Calculated properties

| Formula | Space group | System | Method | Remark | Result | experiment |
|---|---|---|---|---|---|---|
| tetragonal In2 N5 Sc2 Y1(110) slab | I4mm, #107 | 4.7 Å slab | PBE | - | VBM depth below vacuum 3.7 eV | - |
| Nb | Im-3m | (111) surface, 5.7 Å film | optB88-vdW | - | work function φ 3.8 eV | work function = 4.08 eV ((111) face) |
| trigonal Ga3 In9 S5 Se6 Te1 | P31m, #157 | - | PET-OMat-S (machine-learned potential) | doubtful: it includes the strain energy of another functional's geometry | ΔE<sub>f</sub> -0.5 eV per atom | - |
| rhombohedral Ca1 Li4 Mg1 Si2 | R3m, #160 | - | PBEsol | - | ΔE<sub>f</sub> -0.2 eV per atom | - |
| hexagonal GaN (gallium(III) nitride) | P6<sub>3</sub>mc, #186 | V<sub>N</sub><sup>0</sup> defect, biaxial ε<sub>∥</sub> = +3.6% on (0001), 36 atoms/cell | PBE | - | mean outward relaxation of the nearest neighbours around the defect -0.013 angstrom; displacement d<sub>max</sub> of the most displaced host atom 0.143 angstrom | - |
| SnGeSi | P3m1 | Ga substituting for Sn (next to 3 Ge and 1 Si), 12.5% Ga | PBEsol | - | density of states N(E) averaged over approximately E<sub>F</sub> ± 0.4 eV 0.120 states/eV per atom | - |
| monoclinic Si5 Sn1 | P2<sub>1</sub>/m, #11 | - | HSE06 | - | computed bandgap 0.8 eV | - |
| monoclinic Ca3 Cu2 O6 Zn1 | P2/m, #10 | - | PBE | - | density of states N(E) averaged over approximately E<sub>F</sub> ± 0.4 eV 0.147 states/eV per atom | - |
| monoclinic NiPS<sub>3</sub> (nickel thiophosphate) | C2/m, #12 | - | rev-vdW-DF2 | - | unit cell dimension a 5.785 angstrom; unit-cell edge length b 10.02 angstrom; c 6.534 angstrom | a = 5.816, b = 10.074, c = 6.621 Å (monoclinic layered, single crystal, 293 K, single-crystal XRD, on the paper's own axes) |
| Al6 S1 Se3 Te2 | - | As<sub>Se</sub> defect (site 2 of 2) in a sheet, 1 out of 9 | HSEsol | - | computed largest energy gap near the Fermi level 1.355 eV; computed gap between the highest occupied and lowest unoccupied levels 0.976 eV; net μ<sub>spin</sub> per cell 1 μB; largest atomic spin magnetic moment 0.283 μB | - |
| cubic Li2 Mg1 Tl1(110) slab | Fm-3m, #225 | 4.7 Å slab | PBE | - | computed bandgap 0.0 eV | - |
| rhombohedral ordered Cd<sub>0.5</sub>Hg<sub>0.5</sub>S<sub>0.5</sub>Se<sub>0.5</sub>(11-20) slab | R3m, #160 | 4.3 Å slab | PBE | - | VBM depth below vacuum 5.7 eV | - |
| rhombohedral ordered Mg<sub>0.2</sub>Zn<sub>0.8</sub>O | R3m, #160 | - | revPBE | - | computed largest energy gap near the Fermi level 1.192 eV; computed gap between the highest occupied and lowest unoccupied levels 1.192 eV | Mg0.2Zn0.8O (wurtzite, P63mc): band gap = 3.58 eV (film, 300 K, UV-Vis transmittance and reflectance) |
| monoclinic ordered Sn<sub>0.2</sub>Ge<sub>0.1</sub>Si<sub>0.7</sub> | Cm, #8 | V<sub>Si</sub><sup>0</sup> defect (site 1 of 7), 30-atom host supercell | PBEsol | doubtful: a label or description may not fit the structure that was computed | density of states N(E) averaged over approximately E<sub>F</sub> ± 0.4 eV 0.229 states/eV per atom | - |
| hexagonal vanadium disilicide(0001) slab | - | 6.4 Å slab | r2SCAN | - | magnetization M 0.4 μ_B/atom | - |
| rhombohedral Bi2 S1 Te2 | R3m, #160 | 2D sheet, 2-layer-thick film | LDA | doubtful | conduction band minimum below the vacuum level 3.7 eV | - |